Simulation summary

| Compound | Symmetry | Case | experiment | Theory | Remark | Result |
|---|---|---|---|---|---|---|
| Pb2Cd3SeTe4 | Immm | - | - | r²SCAN | - | DOS within ~0.2 eV of E_F 0.177 states/eV per atom |
| AmOCl | P4/nmm | - | - | PBEsol+SOC | doubtful | DOS within ~0.2 eV of E_F 1.560 states/eV per atom |
| Y5LiIn4 | P4/mmm, tetragonal | at 3 GPa | - | DFT-LDA | - | DOS within ~0.2 eV of E_F 0.689 states/eV per atom |
| Ba3RuO6 | C2/m, monoclinic | - | - | GGA-PBEsol | - | DOS within ~0.2 eV of E_F 0.558 states/eV per atom; spin polarization P close to the Fermi level 93.87 %; largest atomic spin magnetic moment 1.252 μ_B |
| IrPt | Pm-3m, cubic | - | - | r²SCAN | - | DOS within ~0.2 eV of E_F 1.450 states/eV per atom; average v_F 3.812 10⁵ m/s; energy difference ΔE with respect to the I41/amd phase 344.6 meV/atom |
| Cd3SbBr3 | Pm-3m, cubic | -2.4% biaxial strain in the (111) plane | - | r²SCAN | - | DOS within ~0.2 eV of E_F 0.119 states/eV per atom; energy relative to the unstrained structure 7.395 meV/atom; average of the two in-plane principal stresses (tension taken as positive) -1.643 GPa |
| tetragonal Cr2B | - | +2% uniaxial strain along [001], other dimensions held | - | GGA-PBEsol | - | DOS within ~0.2 eV of E_F 0.869 states/eV per atom; energy relative to the unstrained structure 5.649 meV/atom; tension-positive uniaxial stress 9.915 GPa |
| WSnS3Se | Pm | - | - | rev-vdW-DF2 | - | DOS within ~0.2 eV of E_F 0.222 states/eV per atom |
| Nb2Co3Al | P4/mmm, tetragonal | +4.5% biaxial strain in the (110) plane | - | GGA-PBEsol | - | DOS within ~0.2 eV of E_F 0.916 states/eV per atom; energy relative to the unstrained structure 35.87 meV/atom; average of the two in-plane principal stresses (tension taken as positive) 9.182 GPa |
| Cu3In | Fm-3m, cubic | - | - | HSE | - | DOS within ~0.2 eV of E_F 0.223 states/eV per atom; average v_F 14.97 10⁵ m/s |
| NaFeF3 | Cmcm, orthorhombic | -1% uniaxial strain along [010] | unstrained NaFeF3 (Pnma): ordered moment = 4.246 μB (for Fe, 2 K, neutron powder diffraction) | GGA-PBEsol | - | DOS within ~0.2 eV of E_F 0.662 states/eV per atom; spin polarization P close to the Fermi level -100 %; largest atomic spin magnetic moment 3.646 μ_B; energy relative to the unstrained structure 0.344 meV/atom; tension-positive uniaxial stress -0.594 GPa |
| Sc2IrCoGa4 | Amm2, orthorhombic | -2% biaxial strain in the (001) plane | - | BLYP | - | DOS within ~0.2 eV of E_F 0.736 states/eV per atom |
| Hf3VMoC5 | Cm, monoclinic | on the lattice of Ti3VMoC5 | - | MS0 | - | DOS within ~0.2 eV of E_F 0.253 states/eV per atom |
| Ti5Te4 | I4/m, tetragonal | +0.8% biaxial strain in the (100) plane | - | GGA-PBEsol | - | DOS within ~0.2 eV of E_F 0.744 states/eV per atom; energy relative to the unstrained structure 0.766 meV/atom; average of the two in-plane principal stresses (tension taken as positive) 0.882 GPa |
| Y5O | R-3m | - | - | optPBE-vdW | - | DOS within ~0.2 eV of E_F 0.939 states/eV per atom |
| Ta3Hf3GeSi2 | P-62m | - | - | GAM | - | DOS within ~0.2 eV of E_F 0.645 states/eV per atom |
| VAl2 | I4/mmm, tetragonal | - | - | r2SCAN+SOC | not the ground state | DOS within ~0.2 eV of E_F 0.699 states/eV per atom; largest atomic spin magnetic moment 0.821 μ_B; maximum absolute local orbital moment 0.006 μ_B |
| PtSbSe | P3m1 | - | - | r²SCAN | - | DOS within ~0.2 eV of E_F 0.414 states/eV per atom; average v_F 7.226 10⁵ m/s; energy difference ΔE with respect to the P213 phase 84.77 meV/atom |
| NbPt3 | I4/mmm | +1.2% biaxial strain in the (001) plane | - | vdW-DF3-opt1 | doubtful: the average over energy may be far from the value at the Fermi level itself, and can even change the other way | DOS within ~0.2 eV of E_F 0.513 states/eV per atom |
| SnGeAs2 | I-42d, tetragonal | - | - | optB86b-vdW | - | DOS within ~0.2 eV of E_F 0.309 states/eV per atom |
| InCo2AsP | Fmm2, orthorhombic | - | - | HSE | - | DOS within ~0.2 eV of E_F 0.403 states/eV per atom |
| PdNi2 | P-3m1, trigonal | - | - | r²SCAN | - | DOS within ~0.2 eV of E_F 1.344 states/eV per atom; average v_F 2.942 10⁵ m/s; spin polarization P close to the Fermi level -78.71 %; largest atomic spin magnetic moment 0.854 μ_B |
| Ti2GeN | P63/mmc | +4.5% shear strain between [0001] and [1-100] | - | GGA-PBEsol | - | DOS within ~0.2 eV of E_F 0.517 states/eV per atom; energy relative to the unstrained structure 10.38 meV/atom; tangential stress 5.982 GPa |
| SrNiAl2 | Cmcm, orthorhombic | - | - | HSE | - | DOS within ~0.2 eV of E_F 0.391 states/eV per atom |
| NbCr3Al2C2 | P3m1, trigonal | -3% biaxial strain in the (0001) plane, other dimensions held | - | r2SCAN+rVV10 | doubtful: the average over energy may be far from the value at the Fermi level itself, and can even change the other way | DOS within ~0.2 eV of E_F 0.594 states/eV per atom |
| Rh7Sn3 | C2/m | at 3 GPa | - | revTPSS | - | DOS within ~0.2 eV of E_F 0.604 states/eV per atom |
| HfZrAg | P4/nmm, tetragonal | - | - | SCAN | - | DOS within ~0.2 eV of E_F 0.471 states/eV per atom |
| ε1-Cu3Ge | Pmmn | +2% biaxial strain in the (001) plane, other dimensions held | - | BEEF-vdW | - | DOS within ~0.2 eV of E_F 0.272 states/eV per atom |
| Hf3GeN | Cmcm, orthorhombic | +1.6% biaxial strain in the (100) plane | - | r2SCAN-L | - | DOS within ~0.2 eV of E_F 0.389 states/eV per atom |
| BaPdZn3 | Pm-3m | at 2 GPa | - | OFR2 | - | DOS within ~0.2 eV of E_F 0.497 states/eV per atom |
| BaSrNiSbO6 | F-43m | - | - | r²SCAN | - | DOS within ~0.2 eV of E_F 0.161 states/eV per atom |
| MnFe2Sn3 | Cmmm | - | - | r²SCAN | - | DOS within ~0.2 eV of E_F 0.600 states/eV per atom; spin polarization P close to the Fermi level -12.42 %; largest atomic spin magnetic moment 3.293 μ_B |